Calculated properties

Cd2ZnF6 in P-3m1, No. 164 was studied in GGA-PBEsol, where its volume per atom equals 11 A^3/atom.
BaPdGe3 in I4mm, No. 107 was studied in SevenNet-l3i5 (machine-learned potential), where its volume per atom equals 23 A^3/atom.
ScPt2In in Cmcm, No. 63 was studied in SevenNet-0 (machine-learned potential), where its volume per atom equals 18 A^3/atom.
zinc telluride (ZnTe) (-0.8% uniaxial strain along [111]) was studied in PBEsol+D3(BJ), where its volume per atom equals 27 A^3/atom. In the lab, unstrained ZnTe (F-43m) shows a volume of 28.22 Å³/atom (diffraction).
TaIrPtNi in I-4m2, No. 119 was studied in BEEF-vdW, where its volume per atom equals 15 A^3/atom.
AgAuSn in R-3m, No. 166 was studied in r²SCAN-L, where its volume per atom equals 22 A^3/atom.
B19 TiPt in Pmma, No. 51 (+4.5% uniaxial strain along [001]) was studied in HSE06, where its volume per atom equals 16 A^3/atom. In the lab, unstrained TiPt (Pm-3m) shows a volume of 16.26 Å³/atom (diffraction).
Ga2AlP2As in I-4m2 (-1.5% biaxial strain in the (001) plane) was studied in r²SCAN+D3(BJ), where its volume per atom equals 21 A^3/atom.
Sn2ZrTiS4Se4 in C2/m was studied in r²SCAN+D3(BJ), where its volume per atom equals 24 A^3/atom.
In2GaBSb2P2 in Pmm2 was studied in LDA, where its volume per atom equals 23 A^3/atom.
InAl2P2As in I-4m2 (-4.5% biaxial strain in the (110) plane) was studied in GFN1-xTB (tight binding), where its volume per atom equals 22 A^3/atom.
Within r²SCAN, PdPt5Ag2 in Immm, No. 71 (-0.8% uniaxial strain along [001]) is found to have a volume per atom of 16 A^3/atom.